Computed values

Calculations on tetragonal RuCoAl2 (P4/mmm) (+2% uniaxial strain parallel to [110]) with PBEsol yield an electronic DOS in a window of about ±0.2 eV centered on the Fermi energy of 0.605 states/eV per atom, a mean Fermi speed of 3.984 10⁵ m/s, a strain energy per atom of 3.622 meV/atom and a σ_uniaxial (tensile > 0) of 4.703 GPa.
With PBE, we obtain for ZrNbCN (P4/mmm) an enthalpy of formation of -1.05 eV per atom.
In experiments on unstrained SiO2 (P42/mnm), the optical gap is 8.75 eV (single crystal, 290 K, optical absorption threshold). With HSE06@PBE, we obtain for orthorhombic silicon dioxide (Imma) (ε_biax = -0.8% in the (100) plane) a calculated smallest valence-to-conduction band gap at the same k-point of 7.156 eV.
Calculations on tetragonal indium metal (I41/amd) with PET-OMat-S (machine-learned potential) yield a lowest Γ-point phonon frequency excluding acoustic modes (imaginary reported as negative) of -30.16 1/cm.
With r2SCAN+rVV10, we obtain for tetragonal Pb3Sn2ZnS6 (P4mm) (external pressure of 0.5 GPa) a calculated smallest valence-to-conduction band gap at the same k-point of 0.357 eV.
Experimentally, SbSI (phase not stated) has a smallest direct gap of 2.03 eV (thermoabsorption). Calculations on monoclinic antimony sulfide iodide (P21/m) with HSE06@PBE yield a calculated smallest valence-to-conduction band gap at the same k-point of 2.104 eV.
Measurements on AlSb (F-43m) find a Poisson's ratio of 0.268 (isotropic average of measured elastic constants), a Knoop hardness of 413 kgf/mm² (zincblende, 300 K), a longitudinal speed of sound of 4.85 km/s (298 K), a transverse speed of sound of 2.84 km/s and a Debye temperature of 292 K (zincblende, 300 K). Calculations on B3 aluminium antimonide with PBEsol+D3(BJ) yield a Voigt-Reuss-Hill Poisson ratio ν_VRH of 0.287, a calculated Vickers hardness (empirical relation) of 4.351 GPa, an isotropic aggregate V_P of 4.714 km/s, a transverse elastic wave velocity in the polycrystal of 2.577 km/s and a Debye characteristic temperature from elastic data of 280.2 K.
Calculations on tetragonal Ca2MnVO6 (P4/mmm) with PET-OMat-S (machine-learned potential) yield an atomic volume of 11.3 Å³ per atom.